PtReSe2Te2 (Pm, monoclinic) by LAK -> DOS near EF (about ±0.2 eV) 0.399 states/eV per atom
HfTi5N6 (C2/m, monoclinic), ε_biax = +0.8% in the (010) plane by DFT-LDA -> first-shell Hf bond distance (max.) 2.174 Å, lattice strain Δd/d0 of the (010) planes -0.482 %
PbAl2ZrO6 (P4/mmm, tetragonal), under 12 GPa by DFT (PBE) -> V/N 9.9 Å3/atom
TaNbC2 (P-6m2), +1.5% biaxial strain in the (0001) plane by RPBE -> DOS near EF (about ±0.2 eV) 0.856 states/eV per atom
TiNbAlC (P-3m1), P-3m1 order with 0% unlike pairs by DFT-LDA -> DOS near EF (about ±0.4 eV) 0.357 states/eV per atom
SnMoS4 (P-6m2, hexagonal) by PBE0@PBE -> calculated min. direct gap 2.224 eV
cubic AlSb, fixed GaSb cell by DFT (PBE) -> arithmetic mean of the Voigt and Reuss shear moduli 28.87 GPa, E_VRH 72.94 GPa, elastic stiffness c11 78.35 GPa, elastic stiffness c12 37.87 GPa, elastic stiffness c44 36.63 GPa; vs experiment: unstrained AlSb (F-43m): shear modulus = 31.9 GPa, Young's modulus = 83 GPa (polycrystal, 298 K); unstrained AlSb (cubic ZnS structure, F-43m): C11 = 89.4 GPa; unstrained AlSb (sphalerite, F-43m): C44 = 41.55 GPa (300 K, ultrasonic wave propagation); unstrained AlSb (zinc blende, F-43m): C12 = 43.41 GPa (300 K)
MgHfZr2 (Pmm2) by PET-MAD-S 1.6 (machine-learned potential) -> E_form 0.09 eV/atom
GaAl3O6 (Cm, monoclinic) by DFT (PBEsol) (remark: doubtful: it includes the strain energy of another functional's geometry) -> E_form -2.73 eV/atom
RbScTiO4 (I4mm, tetragonal) by DFT (PBEsol) -> theoretical density 3.861 g/cm3, mean distance to the closest neighbouring atom 2.107 Å, unit-cell parameter a 3.484 Å, unit-cell parameter c 17.17 Å, average distance from the Sc site to its 8 nearest neighbors 2.380 Å
Sc3In2AlN6 (P3m1, trigonal), (0001)-plane biaxial strain: +1.5%, cell clamped out of plane by DFT (PBEsol) -> mean distance to the closest neighbouring atom 2.240 Å, minimum distance from N to its nearest neighbors 2.150 Å, first-shell N bond distance (max.) 2.343 Å
CdMn3Te4 (R3m, rhombohedral), ε_biax = +0.8% in the (0001) plane by SevenNet-0 (machine-learned potential) -> elastic strain energy 0.628 meV per atom, mean in-plane stress (negative in compression) 0.386 GPa
Li4NCl (R-3m), -3% biaxial strain in the (0001) plane by DFT (PBEsol) -> electron band mass 0.41 m0
Ba2RuNbO6 (P4/mmm), at 1.5 GPa by optB88-vdW -> DOS near EF (about ±0.2 eV) 0.309 states/eV per atom, spin polarization near EF 4.83 %, maximum local spin moment 0.134 μB
Li3Pt (Fm-3m, cubic) by PET-MAD-S 1.6 (machine-learned potential) -> E_form -0.43 eV/atom
Co2GaAl (P4/mmm, tetragonal), +2% [110] uniaxial strain by PET-OMat-S (machine-learned potential) -> V/N 11.9 Å3/atom
Cu2CoSnS4 (C2, monoclinic), fixed Cu2CoSnSe4 cell by DFT (PBEsol) -> magnetization M 0.00 Bohr magnetons per atom
SrC2N2S2 (C2/c) by optB88-vdW (remark: doubtful: it includes the strain energy of another functional's geometry) -> E_form -0.64 eV/atom
EuGe2 (P6/mmm, hexagonal) by DFT (r2SCAN) -> avg. Fermi velocity vF 3.365 10⁵ m/s, maximum local spin moment 6.475 μB
21R-SiC (R3m), +1.6% biaxial strain in the (0001) plane by DFT (r2SCAN) -> calculated min. direct gap 3.349 eV; vs experiment: unstrained SiC (cubic, F-43m): smallest direct gap = 6.0 eV (300 K)
Th2AsN2 (I4/mmm, tetragonal), under 2 GPa by PBEsol+SOC -> DOS near EF (about ±0.2 eV) 0.525 states/eV per atom
BeZnSeTe (P3m1) by DFT (PBEsol) -> ΘD (elastic) 287.2 K
Al5P4Sb (Imm2, orthorhombic) by GFN1-xTB (tight binding) (remark: without LO-TO splitting) -> highest phonon wavenumber at q = 0 (without LO–TO splitting) 431 1/cm
SmTe (P6_3/mmc, hexagonal), atoms initially in the NiAs-type arrangement by DFT (r2SCAN) (remark: doubtful: it includes the strain energy of another functional's geometry) -> total energy with respect to the NaCl-type structure 127.1 meV per atom